When Sr3Al2O6 (Pa-3) is measured, the formation enthalpy is -844.79 kcal/mol, or -3.3303 eV/atom (298 K). When Sr3Al2O6 (R-3) is calculated with DFT-r2SCAN, the formation energy from the elements is -3.20 eV per atom.
When ordered In0.2Al0.8Sb (Imm2) is calculated with r²SCAN+rVV10, the average volume per atom is 30.2 Å³/atom.
We ran DFT-r2SCAN on KGeIO6 (P312) and found that its calculated energy band gap is 3.53 eV.
We ran DFT-r2SCAN on Zr5N2 (C2/c) and found that its bulk modulus K is 153 GPa.
When rock salt SnAs (Fm-3m) is calculated with DFT-r2SCAN, the formation energy from the elements is -0.05 eV per atom.
When Cu2ZnSiTeS3 (Cm) is calculated with DFT-HSE06, the formation energy from the elements is -0.56 eV per atom.
We ran r²SCAN, without spin-orbit coupling, over all directions on HfTeO5 (C2/c) and found that its effective mass of electrons is 0.57 m_e.
When BaMg2S3 (Immm) is calculated with DFT-r2SCAN, the magnetization M is 0.00 μB per atom.
When the (102) face of AgZn2InTe4 (I-42m) (slab: large) is calculated with the study of adsorption in HSE06+D4 (starting from r²SCAN+rVV10's structures), the CO adsorption energy (HSE06+D4) is -0.33 eV.
We ran DFT-HSE06 on MoO(SO4) (P4/n) and found that its calculated energy band gap is 0.00 eV.
When the (110) face of Co2MnAl (Fm-3m) is calculated with DFT-r2SCAN, the specific surface energy is 2.36 J/m2.
We ran r²SCAN+rVV10, against HSE06's band edges on P_{Se} in CdAlAsSe (R3m) and found that its acceptor ionization energy is 0.50 eV and its deepest defect energy level (above the VBM or below the CBM, whichever is closer) is 0.50 eV.
We ran the study of a defect (r²SCAN, against HSE06's band edges) on Be_{i} in Ca2Bi2O5 (P-1) and found that its defect formation enthalpy at mid-gap EF under the growth conditions most favourable to the defect is 0.61 eV.
When CsYHgSe3 (Cmcm) is calculated with r²SCAN+rVV10, the G-modulus is 18 GPa and the modulus of elasticity is 45 GPa.
We ran DFT-r2SCAN on the (0001) face of In3Se2S2 (R-3m) and found that its specific surface energy is 0.03 J/m2.
We ran the study of adsorption in HSE06 (starting from r²SCAN's structures) on the (20-1) face of CaV2O6 (C2/m) and found that its HSE06 adsorption energy of OH is 2.38 eV.
When the (0001) face of Ge3Te4 (R-3m) is calculated with r²SCAN+D4, the work function is 4.89 eV.
We ran r²SCAN+rVV10 on the (021) face of FeSn15Te16 (Fmm2) and found that its specific surface energy is 0.34 J/m2.
Measurements on SrNiGe (Pnma) find a volume of 22.71 Å³/atom (293 K, diffraction). We ran DFT-r2SCAN on SrNiGe (Pnma) and found that its average volume per atom is 22.5 Å³/atom.
When Sc3Ni7Si4 (C2/m) is calculated with DFT-r2SCAN, the elongation of the Wulff shape is 1, the particle flatness (Wulff model) is 1.05, the surface area fraction of the dominant form on the equilibrium crystal shape is 27 %, the weighted surface energy of the Wulff shape is 1.885 J/m2, the formation energy ΔEf for a 5 nm crystallite is -0.547 eV per atom and the ECS sphericity is 0.95.
We ran DFT-r2SCAN on the (001) surface of Mn4Al11 (P-1) (remark: on (001), next to Al and Mn) and found that its energy barrier for N2 dissociation from the molecularly adsorbed state (r²SCAN) is 1.18 eV, its kinetic barrier to dissociative adsorption of N2 gas with the r2SCAN meta-GGA is 0.77 eV, its r2SCAN energy of N2 fragments coadsorbed on neighboring sites is -2.65 eV and its N2 dissociation TS energy (r2SCAN) is 0.775 eV.
When BaSm2S4 (Pnma) is calculated with DFT-HSE06 (remark: 4f levels left out), the calculated energy band gap is 2.55 eV.
We ran HSEsol on K7AgCa8Bi8Cl48 (P-3) and found that its average volume per atom is 31.1 Å³/atom.
We ran RPBE on the (131) face of Ta3Nb2B6 (Cmmm) and found that its energy of hydrogen adsorption with the revised Perdew–Burke–Ernzerhof (RPBE) functional is -0.475 eV.
We ran DFT-r2SCAN on CaV3O6 (P42/nmc) and found that its elongation of the Wulff shape is 1.08, its particle flatness (Wulff model) is 1, its surface area fraction of the dominant form on the equilibrium crystal shape is 25 %, its weighted surface energy of the Wulff shape is 1.32 J/m2, its formation energy ΔEf for a 5 nm crystallite is -2.697 eV per atom and its ECS sphericity is 0.97.
When CsCd4As3 (P4/mmm) is calculated with r²SCAN+rVV10, the G-modulus is 18 GPa and the modulus of elasticity is 46 GPa.
We ran DFT-r2SCAN on ZrSi29N40 (Pm) and found that its formation energy from the elements is -1.27 eV per atom.
When Sr on Y's site in CaY2O4 (Fd-3m) is calculated with r²SCAN, against HSE06's band edges, the acceptor ionization energy is 1.15 eV and the deepest defect energy level (above the VBM or below the CBM, whichever is closer) is 1.15 eV.
When Pr12Ni6In (Im-3) is calculated with DFT-r2SCAN, the average volume per atom is 27.4 Å³/atom.
We ran r²SCAN+U on the (010) face of Na3MoO4 (Pmn21) and found that its adsorption energy of atomic hydrogen on a surface anion is 0.56 eV.
We ran RPBE on the (121) face of FeNi4 (I4/m) and found that its energy of oxygen adsorption with the revised Perdew–Burke–Ernzerhof (RPBE) functional is 0.04 eV.
When Ag16Cu8AuO4(PO4)7 (P1) is calculated with DFT-r2SCAN, the average volume per atom is 13.0 Å³/atom.